Simulation summary

Task: estimate the r2SCAN+rVV10 result for Ag3Co3Se5S (Cm).
Answer: volume 19.3 Å³ per atom

Q: What does GGA-PBEsol give for CuGa$_{2}$PSe$_{2}$ (No. 119)?
A: The volume is 21.0 Å³ per atom.

Task: estimate the GGA-PBEsol result for ordered In$_{0.2}$Al$_{0.8}$P$_{0.8}$Sb$_{0.2}$ (No. 160) (uniaxially strained by -1.5% along [11$\bar{2}$0]).
Answer: volume 22.8 Å³ per atom

Q: What does HSE give for ZrVSn (I4/mmm)?
A: The volume is 19.3 Å³ per atom.

Q: What does HISS give for hexagonal vanadium disilicide?
A: The volume is 12.1 Å³ per atom.
Experimentally, it has a volume of 12.82 Å³/atom (diffraction).

Task: estimate the HSE result for Ca$_{2}$PdAu intermetallic (No. 225) ((110)-plane biaxial strain: +1%).
Answer: volume 23.6 Å³ per atom

Task: estimate the r2SCAN+D3(BJ)-ATM result for calcium wolframate (CaWO$_{4}$) (No. 13).
Answer: volume 12.5 Å³ per atom
When CaWO4 (I41/a) is measured, the volume is 13.03 Å³/atom (diffraction).

Q: What does r²SCAN give for Ba2AuIn3 (Cm) (at 2 GPa)?
A: The volume is 29.7 Å³ per atom.

Task: estimate the mBEEF result for ordered Sr$_{0.8}$Ba$_{0.2}$S (No. 139).
Answer: volume 29.2 Å³ per atom

Q: What does PET-OMAD-S (machine-learned potential) give for lithium barium magnesium silicide (Li$_{2}$BaMg$_{2}$Si$_{2}$) (No. 166)?
A: The volume is 21.9 Å³ per atom.
Experiment gives it a volume of 22.52 Å³/atom (293 K, diffraction).

Q: What does GFN1-xTB (tight binding) give for GaAlInBP4 (Pm)?
A: The volume is 20.3 Å³ per atom.

Task: estimate the r2SCAN+D3(BJ)-ATM result for CaPt$_{3}$Al$_{2}$ intermetallic (No. 191).
Answer: volume 17.5 Å³ per atom

Task: estimate the HSE result for CaCrMnP2 (I-4m2) (+3% biaxial strain in the (100) plane).
Answer: volume 18.5 Å³ per atom

Q: What does vdW-DF3-opt1 give for α-platinic oxide (No. 164)?
A: The volume is 11.5 Å³ per atom.

Task: estimate the r²SCAN result for Al$_{2}$Ga$_{2}$NP$_{3}$ (No. 156).
Answer: volume 18.0 Å³ per atom

Q: What does GGA-PBEsol give for O$_{4}$SbSc (No. 65) (uniaxially strained by -1.6% along [010])?
A: The volume is 11.8 Å³ per atom.

Q: What does GGA-PBEsol give for ordered ZrSi$_{0.5}$Ge$_{0.5}$O$_{4}$ (No. 119)?
A: The volume is 11.3 Å³ per atom.

Task: estimate the GGA-PBEsol result for lanthanum yttriate (LaYO$_{3}$) (No. 10).
Answer: volume 14.7 Å³ per atom

Q: What does AM05 give for Ti$_{2}$Ru$_{3}$Al intermetallic (No. 123)?
A: The volume is 13.8 Å³ per atom.

Q: What does GGA-PBEsol give for ordered Ba$_{0.5}$Sr$_{0.5}$MoO$_{4}$ (No. 6) ((100)-plane biaxial strain: -0.8%)?
A: The volume is 15.9 Å³ per atom.

Task: estimate the SCAN+rVV10 result for MoNi$_{2}$Al intermetallic (No. 123).
Answer: volume 12.1 Å³ per atom

Q: What does HSE06+D3(BJ) give for Cl$_{2}$GeY$_{2}$ (No. 12)?
A: The volume is 25.3 Å³ per atom.

Task: estimate the HSE result for ordered In$_{2.5}$Ga$_{0.5}$S$_{4}$ (No. 82) (uniaxially strained by -1% along [110]).
Answer: volume 23.3 Å³ per atom

Q: What does GGA-PBEsol give for CaO$_{8}$TeZr$_{2}$ (No. 65) ((001)-plane biaxial strain: +3%)?
A: The volume is 13.3 Å³ per atom.

Q: What does r²SCAN give for iridium bismuth sulfide (IrBiS) (No. 198)?
A: The volume is 19.7 Å³ per atom.

Task: estimate the GGA-PBEsol result for CsRbNaAlH6 (F-43m) (-1% biaxial strain in the (001) plane).
Answer: volume 14.4 Å³ per atom

Q: What does r2SCAN+D4 give for strontium calcium oxide (SrCa$_{2}$O$_{3}$) (No. 71)?
A: The volume is 15.7 Å³ per atom.

Q: What does r²SCAN give for ordered In$_{0.6}$Al$_{0.4}$As$_{0.6}$Sb$_{0.4}$ (No. 160) ((10$\bar{1}$0)-plane biaxial strain: -1.5%)?
A: The volume is 28.3 Å³ per atom.

Q: What does PET-OMat-S (machine-learned potential) give for C$_{2}$HfMo$_{2}$N (No. 156)?
A: The volume is 11.1 Å³ per atom.

Q: What does AM05 give for Nb$_{3}$Ru intermetallic (No. 225) (under 15 GPa pressure)?
A: The volume is 15.4 Å³ per atom.

Task: estimate the HISS result for TaNbAs4 (P1).
Answer: volume 17.7 Å³ per atom

Q: What does MACE-MPA-0 (machine-learned potential) give for aluminium orthophosphate (AlPO$_{4}$) (No. 4)?
A: The volume is 16.4 Å³ per atom.
Experiment gives AlPO4 (P3221) a volume of 12.88 Å³/atom (298 K, diffraction).